hexagonal close-packed Ni, +1.5% strain applied along the [0001] axis
functional: r2SCAN-L
volume: 10.8 Å³/atom
expt.: unstrained Ni (Fm-3m): volume = 10.94 Å³/atom (diffraction)

CuBa₂O₂Cl₂ (#139)
functional: r2SCAN meta-GGA
volume: 20.0 Å³/atom

Hg₄CdMgS₆ (#8), +1.6% strain applied along the [100] axis
functional: r2SCAN meta-GGA
volume: 25.5 Å³/atom

TaLiO₂ (#194)
functional: DFT (PBEsol)
volume: 9.4 Å³/atom

V9O17 (P-1), +1.5% biaxial strain in the (001) plane
functional: r2SCAN meta-GGA
volume: 10.1 Å³/atom
expt.: unstrained V9O17 (P-1): volume = 9.96 Å³/atom (diffraction)

BiZnAg (#12), biaxial ε_∥ = -1.2%, (010) plane
functional: HSE06 hybrid DFT
volume: 22.6 Å³/atom

Ga₂CdZnCu₂S₆ (#1), biaxial ε_∥ = +1.2%, (001) plane
functional: DFT (PBEsol)
volume: 19.7 Å³/atom

In₃YLa₂S₆ (#12), biaxial ε_∥ = +0.75%, (010) plane
functional: DFT (PBEsol)
volume: 26.8 Å³/atom

BaNiS2O8 (R-3)
functional: LAK
volume: 12.6 Å³/atom

ZnRu₃Nb₈ (#123)
functional: DFT (PBEsol)
volume: 16.2 Å³/atom

NiPt₃ (#123), -0.8% strain applied along the [001] axis
functional: DFT (PBEsol)
volume: 13.9 Å³/atom

rock-salt ScN (Fm-3m), -0.75% biaxial strain in the (110) plane
functional: r2SCAN meta-GGA
volume: 11.2 Å³/atom
expt.: unstrained ScN (Fm-3m): volume = 11.39 Å³/atom (diffraction)

Fe7Ir3PdNi3 (P4mm)
functional: PET-OMat-S (machine-learned potential)
volume: 12.3 Å³/atom

ZnMg₄S₅ (#160), +0.75% strain applied along the [112̄0] axis
functional: HSE06 hybrid DFT
volume: 22.1 Å³/atom

antiperovskite InSc₃N (#221), at 3 GPa
functional: LAK
volume: 17.9 Å³/atom
expt.: InSc3N (Pm-3m) at ambient pressure: volume = 17.60 Å³/atom (diffraction)

RhW₄MoTa₆ (#44)
functional: HSE06 hybrid DFT
volume: 16.5 Å³/atom